{"compound": "MgScAlTiO6", "space_group": "R3", "method": "r²SCAN", "shear modulus [GPa]": 101, "Young's modulus E [GPa]": 259}
{"compound": "Ag3NOF10", "space_group": "P1", "method": "r2SCAN+rVV10", "shear modulus [GPa]": 9, "Young's modulus E [GPa]": 25}
{"compound": "Sc2Ti4O11", "space_group": "Cc, No. 9", "method": "r²SCAN", "shear modulus [GPa]": 79, "Young's modulus E [GPa]": 205}
{"compound": "Pt2ZrSe4", "space_group": "I4_1/a, No. 88", "method": "r2SCAN+rVV10", "shear modulus [GPa]": 33, "Young's modulus E [GPa]": 91}
{"compound": "Ag3Sn", "space_group": "P6_3/mmc, No. 194", "method": "r²SCAN", "shear modulus [GPa]": 25, "Young's modulus E [GPa]": 68, "lab value": "Ag3Sn (Pmmn): Young's modulus 99 GPa (296 K)"}
{"compound": "BaSrBiZnO6", "space_group": "F-43m", "method": "r²SCAN", "shear modulus [GPa]": 48, "Young's modulus E [GPa]": 125}
{"compound": "CaAgTeF", "space_group": "P4/nmm, No. 129", "method": "r²SCAN", "shear modulus [GPa]": 26, "Young's modulus E [GPa]": 68}
{"compound": "hexagonal CrSi2", "method": "r²SCAN", "shear modulus [GPa]": 176, "Young's modulus E [GPa]": 416, "lab value": "shear modulus 153.3 GPa (single crystal), Young's modulus 354.6 GPa"}
{"compound": "Y2AsN3", "space_group": "Cm, No. 8", "method": "r²SCAN", "shear modulus [GPa]": 74, "Young's modulus E [GPa]": 184}
{"compound": "Pd2B", "space_group": "Pbcn", "method": "r²SCAN", "shear modulus [GPa]": 49, "Young's modulus E [GPa]": 134}
{"compound": "LiTi2N3", "space_group": "C2/c, No. 15", "method": "r²SCAN", "shear modulus [GPa]": 161.3, "Young's modulus E [GPa]": 385}
{"compound": "Ca2Al3Zr14N19", "space_group": "P3m1, No. 156", "method": "r²SCAN", "shear modulus [GPa]": 155, "Young's modulus E [GPa]": 380}